r²SCAN+rVV10 run on Cs2AgAuS2 (C2/m, monoclinic) finished: enthalpy of formation = -0.9 eV atom⁻¹
r²SCAN run on MnPd3Ge2 (Pnma, orthorhombic) finished: enthalpy of formation = -0.5 eV atom⁻¹
r²SCAN+rVV10 run on monochlorosilane (Cmc2_1, orthorhombic) finished: enthalpy of formation = -0.4 eV atom⁻¹
r²SCAN+rVV10 run on lanthanum iodide (P6_3/m, hexagonal) finished: enthalpy of formation = -1.8 eV atom⁻¹; vs measured: LaI3 (Cmcm): formation enthalpy = -668.9 kJ/mol (298 K)
PBE run on MnRhIr2 (P4/mmm, tetragonal) finished: enthalpy of formation = -0.2 eV atom⁻¹
r²SCAN+rVV10 run on RaAl2Te4 (Fddd, orthorhombic) finished: enthalpy of formation = -1.0 eV atom⁻¹
r²SCAN+U run on Ra3CoO4 (C2/c, monoclinic) finished: enthalpy of formation = -2.3 eV atom⁻¹
r²SCAN run on AgSbO3 (Im-3) finished: enthalpy of formation = -1.0 eV atom⁻¹
r²SCAN run on BaNb7O9 (P4/mmm, tetragonal) finished: enthalpy of formation = -2.5 eV atom⁻¹
r²SCAN0 run on Cs2NaLuCl6 double perovskite finished: enthalpy of formation = -2.5 eV atom⁻¹; vs measured: formation enthalpy = -2390 kJ/mol, or -2.48 eV/atom (ideal cryolite (elpasolite), cubic, single crystal, 298 K, solution calorimetry with thermochemical cycle)
r²SCAN run on C2AS (P2_1, monoclinic) finished: enthalpy of formation = -3.3 eV atom⁻¹; vs measured: Ca2Al2SiO7 (gehlenite, P-421m): formation enthalpy = -953.4 kcal/mol, or -3.445 eV/atom
r²SCAN run on UON (F-43m, cubic) finished: enthalpy of formation = -2.6 eV atom⁻¹
r²SCAN run on Li5ZrN3 (Imm2) finished: enthalpy of formation = -0.9 eV atom⁻¹
r²SCAN run on Ba2YbWO6 (Fm-3m, cubic) finished: enthalpy of formation = -3.1 eV atom⁻¹
PBE run on KAl(CO3)2 (R-3, rhombohedral) finished: enthalpy of formation = -1.9 eV atom⁻¹
r²SCAN run on Mn2Fe6S11 (C2, monoclinic) finished: enthalpy of formation = -0.6 eV atom⁻¹
r²SCAN+D4 run on H2Cl2O5 (P1, triclinic) finished: enthalpy of formation = -0.2 eV atom⁻¹
r²SCAN run on VRe5B3 (Fmm2, orthorhombic) finished: enthalpy of formation = -0.4 eV atom⁻¹
HSE06 run on ZnHfN2 (P3m1, trigonal) finished: enthalpy of formation = -1.1 eV atom⁻¹
optB86b-vdW run on Hg2PtI6 (P-1, triclinic) finished: enthalpy of formation = -0.2 eV atom⁻¹
r²SCAN run on Eu3BN3 (P4/mmm, tetragonal) finished: enthalpy of formation = -1.2 eV atom⁻¹
optB86b-vdW run on ZrBr3 (C2/m) finished: enthalpy of formation = -1.4 eV atom⁻¹; vs measured: ZrBr3 (phase not stated): formation enthalpy = -636 kJ/mol
r²SCAN run on Al3BC (Pnma, orthorhombic) finished: enthalpy of formation = -0.2 eV atom⁻¹
r²SCAN+U run on FeVO3(OH) (Cc, monoclinic) finished: enthalpy of formation = -1.9 eV atom⁻¹
r²SCANh run on CuAlPN3 (Cc) finished: enthalpy of formation = -0.8 eV atom⁻¹
r²SCAN run on BaCa2Cd5Zn (C2/m, monoclinic) finished: enthalpy of formation = -0.3 eV atom⁻¹
r²SCAN run on CsPt3Tl (Pmmn) finished: enthalpy of formation = -0.1 eV atom⁻¹
r²SCAN+rVV10 run on RhTeI (P3m1) finished: enthalpy of formation = -0.4 eV atom⁻¹
r²SCAN run on SrMnIrO6 (P312, trigonal) finished: enthalpy of formation = -1.8 eV atom⁻¹
r²SCAN run on Ti4Nb5Cu (R-3m, rhombohedral) finished: enthalpy of formation = 0.1 eV atom⁻¹
PBE run on Ba2ZnWO6 (Fm-3m) finished: enthalpy of formation = -2.4 eV atom⁻¹
PBE run on barium monochloride (Fm-3m, cubic) finished: enthalpy of formation = -1.8 eV atom⁻¹